Calculated properties

formula  space group  experiment  functional  remark  magnetization M [Bohr magnetons per atom]
Cr₅B₃  I4/mcm  -  revPBE+D3  -  0.00
Ba₂GdInTe₅  Cmc2₁  -  r2SCAN  in its own antiferromagnetic order  0.00
Co₃Sn₂S₂  R3̄m  saturation moment per atom = 0.1329 μB (shandite, magnetometry)  revPBE  -  0.14
Ir3Ge7-type Mo₃Sb₇  -  -  PBE  -  0.00
dhcp La  P63/mmc  -  PBE  -  0.00
ErFeO₃  Pnma  -  PBEsol  in its own antiferromagnetic order; 4f moments left out  0.00
Fe₂Ge₃  P4̄c2  -  optB88-vdW  -  0.00
CeCoIn₅  P4/mmm  -  AM05  -  0.00
FeB-type LaSi  Pnma  -  B3LYP  -  0.00
NaMnF₃  Pnma  -  vdW-DF3-opt2  in its own antiferromagnetic order  0.00
alpha-Fe₂O₃  R3̄c  saturation moment per atom = 0.002 μB (α (hematite), in a saturating field, along perpendicular to [111], weak ferromagnetic moment of canted antiferromagnet)  revPBE+D3  in its own antiferromagnetic order  0.00
A15 V₃Si  -  -  RPBE  -  0.00
TiNi austenite  -  -  optB88-vdW  -  0.00
LaTi2Al20  Fd-3m  -  SCAN  -  0.01
LiYbW₂O₈  P2/c  -  PBE  -  0.08
α-Sc  -  -  PBEsol  -  0.00
TiBe12  I4/mmm  -  BLYP  -  0.00
Cu₂O(SO₄)  C2/m  CuS0.5O2.5 (alloy, C2/m): saturation moment per atom = 0.0575 μB (along b, 1.5 K, neutron diffraction)  r2SCAN0  -  0.25
Rh2FeSn  I4/mmm  saturation moment per atom = 0.76 μB (tetragonally distorted Heusler, from low-field study)  BLYP  -  0.98
L12-ordered Mn₃Ir  -  -  LAK  in its own antiferromagnetic order  0.00
o-Fe₇C₃  Pnma  -  rev-vdW-DF2  -  1.16
rock-salt EuS  -  saturation moment per atom = 3.42 μB  RPBE  -  3.50
tetragonal FeTe  P4/nmm  -  B3LYP  in its own antiferromagnetic order  0.00
NiO  Fm3̄m  -  vdW-DF-cx  in its own antiferromagnetic order  0.00